Calculated properties

Formula; Symmetry; Case; Method; Remark; Result; lab value
trigonal Zr3Si5C8; P3m1, trigonal; +1% [0001] uniaxial strain; DFT (PBE); -; "a 3.253 angstrom; cell parameter along the c axis 22.25 angstrom; D_calc 4.154 g/cc; mean distance to the closest neighbouring atom 1.963 angstrom; shortest C nearest-neighbour distance 1.876 angstrom; longest C–neighbour distance in the first coordination sphere 2.120 angstrom"; -
rhombohedral CdZnTe2; R3m, rhombohedral; -; DFT (LDA); without LO-TO splitting; top zone-centre optical mode 184 1/cm; -
hexagonal MgGa2C2; P-6m2, hexagonal; -; DFT (r2SCAN); -; V/N 13 A^3/atom; -
MoB2; P63/mmc; -; DFT (PBEsol); -; lowest optical phonon frequency at Γ (imaginary shown as negative) 119.3 1/cm; -
trigonal RuCoNiGe6; P3m1, trigonal; -; MACE-MPA-0 (machine-learned potential); -; lowest optical phonon frequency at Γ (imaginary shown as negative) 53.44 1/cm; -
MoVS2Se2; P3m1; +2.4% biaxial strain in the (0001) plane, other dimensions held; PBE+D3(BJ); doubtful: the average over energy may be far from the value at the Fermi level itself, and can even change the other way; "density of states within about 0.2 eV of the Fermi energy 0.296 states/eV per atom; spin polarisation near the Fermi level -50.84 %"; -
CsCl-type LaAg; Pm-3m, cubic; -; DFT (PBE); -; "density of states within about 0.2 eV of the Fermi energy 1.084 states/eV per atom; Fermi velocity averaged over the Fermi surface 4.433 10⁵ m/s"; -
tetragonal CuAlO2; P4/mmm, tetragonal; -; vdW-DF-cx; -; V/N 11 A^3/atom; CuAlO2 (R-3m): volume = 10.04 Å³/atom (diffraction)
Mg2Pb; Fm-3m; -; DFT (PBE); -; density of states within about 0.2 eV of the Fermi energy 0.110 states/eV per atom; -
hexagonal NbMoN2; P6_3/mmc, hexagonal; -; DFT (PBEsol); -; density of states within about 0.2 eV of the Fermi energy 0.332 states/eV per atom; -
trigonal CsAu3Se2; P-3m1, trigonal; at the lattice parameters of RbAu3Se2; HSE06@PBE; -; theoretical band gap 2.4 eV; -
monoclinic Y2HfZrO7; Cm, monoclinic; -; MACE-MPA-0 (machine-learned potential); -; ΔE_f -3.5 eV/atom; -
Hf3TiS8; -; nanosheet; DFT (PBEsol); -; E_vac − E_CBM 5.6 eV; -
orthorhombic Cu5NiSn2; Pmm2, orthorhombic; -0.8% [010] uniaxial strain; DFT (PBE); -; theoretical band gap 0.0 eV; -
trigonal Hf3S4Se2; P-3m1, trigonal; ordering with P-3m1 symmetry, 17% of pairs unlike; PBE+D3(BJ); -; V/N 22 A^3/atom; -
tetragonal AgAuSn; I4/mmm, tetragonal; -; DFT (PBEsol); -; bulk modulus B_0 99 GPa; -
ZnSe2; P63/mmc; -; DFT (LDA); -; total energy with respect to the pyrite-type structure 277.7 meV per atom; -
monoclinic W3SnS6Se2; Pm, monoclinic; +1% (001) biaxial strain; rev-vdW-DF2; -; density of states within about 0.4 eV of the Fermi energy 0.183 states/eV per atom; -
orthorhombic Hf2CSi; Pmmn, orthorhombic; -; r2SCAN+SOC; -; theoretical band gap 0.0 eV; -
RbMnSb; P4/nmm; on the lattice of CsMnSb; DFT (PBEsol); doubtful; "polycrystalline longitudinal sound velocity 2.145 km s⁻¹; v_t (polycrystal) 1.440 km s⁻¹; Debye temperature derived from elastic moduli 148.2 K"; -
rhombohedral Tl3AsS3; R3m, rhombohedral; -; DFT (PBE); -; electron effective mass 0.48 m₀; -
GaAlO3; Pm-3m; -; revPBE+D3; -; theoretical band gap 0.0 eV; GaAlO3 (alloy, R-3c): band gap = 6.45 eV (film, XPS energy-loss onset)
tetragonal HfZr3S8; I-42m, tetragonal; -; HSE06@PBE; -; theoretical band gap 2.1 eV; -
trigonal Sn2SSe3; P3m1, trigonal; -; optB88-vdW; -; ΔE_f -0.1 eV/atom; -